Computed values

compound; symmetry; case; experimental value; theory; remark; mean atomic volume [Å³ per atom]
Al4FeMn3; P4/mmm; -4.5% [001] uniaxial strain; -; PET-OMat-S (machine-learned potential); doubtful: it relaxed to a cell whose proportions differ from the given one's by over 8%; 12.8
Pb5Sn2Te7; Immm; Immm chemical order, 48% hetero-pairs; -; r2SCAN meta-GGA; -; 34.2
C4H5NO4S; P-1; -; volume = 10.29 Å³/atom (150 K, diffraction); r²SCAN+rVV10; -; 9.7
Ge4La3Pd2; C2/m; +1% [010] uniaxial strain; -; MACE-MPA-0 (machine-learned potential); -; 23.8
magnesium pyrovanadate; P-1; -3% (001) biaxial strain; unstrained Mg2V2O7 (P-1): volume = 12.13 Å³/atom (diffraction); r2SCAN meta-GGA; -; 11.8
ZrRhGa; Pnma; -; -; vdW-DF-C09; -; 16.8
As3Hg3Pb2Sb3Sn; Cm; -; -; r2SCAN meta-GGA; -; 32.7
S2ScSr; R-3m; -; -; DFT (PBEsol); -; 21.0
Ga4HgInSe8; P-42m; -; -; r2SCAN meta-GGA; -; 26.7
O4V2Zn; R3m; ferromagnetic; O4V2Zn (Fd-3m): volume = 10.62 Å³/atom (diffraction); DFT (PBEsol); -; 10.4
ordered In0.5Ga1.5Al2NAs3; Cm; -; -; SevenNet-0 (machine-learned potential); -; 22.2
AsOsSe; P21/c; -; -; HSE06 hybrid DFT; -; 17.5
PtS8Ti3; P-3m1; -; -; rev-vdW-DF2; -; 18.9
HfO4Sb; C2/m; -; -; rev-vdW-DF2; -; 14.3
Pt5SbSc; P4/mmm; P = 1.5 GPa; -; r²SCAN+D3(BJ); -; 16.9
SrHgIn3; I4mm; -; -; DFT (PBEsol); -; 27.2
NbNi3Ta; P4mm; -; -; PET-OMat-S (machine-learned potential); -; 13.8
Ca2In3MgNi4; P-4m2; -; -; DFT (PBEsol); -; 19.4
KNaPRb; P63mc; -; -; SOGGA; -; 31.2
cubic barium metatitanate; Pm-3m; -; volume = 12.87 Å³/atom (diffraction); DFT-LDA; -; 12.3
InLa4Sn3Zn4; Pm; -; -; HSE06 hybrid DFT; -; 25.7
MoAl3; P63/mmc; -; MoAl3 (Cm): volume = 15.11 Å³/atom (diffraction); r2SCAN meta-GGA; -; 14.9
Mo3O12Re; Im-3m; -; -; PBEsol+U; -; 13.5
AuNb3; Pm-3n; -; volume = 17.56 Å³/atom (diffraction); r2SCAN meta-GGA; -; 17.7